First-principles data

compound & space group & system & lab value & theory & remark & result \\
\hline
NbO$_4$Zr & R$\bar{3}$m & -2.25% strain applied along the [11$\bar{2}$0] axis & - & DFT (LDA) & - & density of states within about 0.2 eV of the Fermi energy 0.901 states/eV per atom \\
Na2Ba3Sr3 & R3m & - & - & DFT-PBE & - & mean atomic volume 55.6 Å³ per atom \\
MoVS3Te & P3m1 & - & - & DFT (LDA) & - & magnetic moment 0.00 Bohr magnetons per atom \\
rock-salt YN & Fm-3m & - & volume 14.50 Å³/atom (diffraction) & r²SCAN+SOC & - & mean atomic volume 14.7 Å³ per atom \\
F$_6$InLiTl$_2$ & Fm$\bar{3}$m & -1% strain applied along the [001] axis & - & DFT-PBEsol & - & theoretical smallest direct gap 3.926 eV \\
SrAg2ZrSe4 & Cmm2 & - & - & hybrid DFT (HSE06) & - & theoretical smallest direct gap 1.949 eV \\
In$_2$GaAlO$_6$ & No. 187 & ε_[0001] = +1.5%, uniaxial & - & DFT-PBE & - & E$_{strained}$ − E$_{unstrained}$ 1.634 meV/atom; uniaxial stress σ (positive in tension) 2.974 GPa \\
Mo2SeTe3 & P3m1 & -3% uniaxial strain along [0001] & - & hybrid DFT (HSE06) & - & theoretical smallest direct gap 1.060 eV \\
C$_3$Ge$_2$Pb$_5$ & P3m1 & at 4.5 GPa & - & rev-vdW-DF2 & - & unit-cell parameter a 3.624 angstrom; lattice constant c 19.14 angstrom; mass density 9.286 g/cm³; average nearest-neighbour interatomic distance 2.440 angstrom; distance from lead to the closest atom in its first coordination shell 2.244 angstrom; maximum distance from Pb to its first-shell neighbors 2.963 angstrom \\
HfNbO₄ & P4̄m2, No. 115 & (001) plane strained biaxially by -2% & - & DFT-PBE & doubtful: the average over energy may be far from the value at the Fermi level itself, and can even change the other way & density of states within about 0.2 eV of the Fermi energy 0.683 states/eV per atom \\
Pd$_5$Zn$_5$Zr$_2$ & Cm & ε$_{biax}$ = -0.8% in the (001) plane & - & DFT-PBE & - & mean atomic volume 16.4 Å³ per atom \\
ordered Ge$_{0.5}$Si$_{0.5}$O$_2$ & Fmmm & at 16 GPa & - & DFT (LDA) & - & m$_e$* 0.61 m0 \\
In₂GaAlO₄ & P3̄m1 & - & - & SevenNet-l3i5 (machine-learned potential) & without LO-TO splitting & highest optical phonon frequency at Γ 641 cm⁻¹ \\
orthorhombic barium titanate & - & +2.4% biaxial strain parallel to (100), zero out-of-plane strain & unstrained BaTiO3 (Amm2): highest zone-centre phonon 532 cm⁻¹ (Raman scattering) & SevenNet-l3i5 (machine-learned potential) & without LO-TO splitting & highest optical phonon frequency at Γ 589 cm⁻¹ \\
Hf$_2$NbO$_8$Zr & Pmm2 & - & - & DFT-PBEsol & - & E$_f$ -3.25 eV atom⁻¹ \\
ordered Sn$_{0.125}$Si$_{0.875}$C & Pm & +1.5% shear, axes [010] and [100] & - & DFT-PBEsol & - & average nearest-neighbour interatomic distance 1.892 angstrom; distance from silicon to the closest atom in its first coordination shell 1.822 angstrom; maximum distance from Si to its first-shell neighbors 1.964 angstrom \\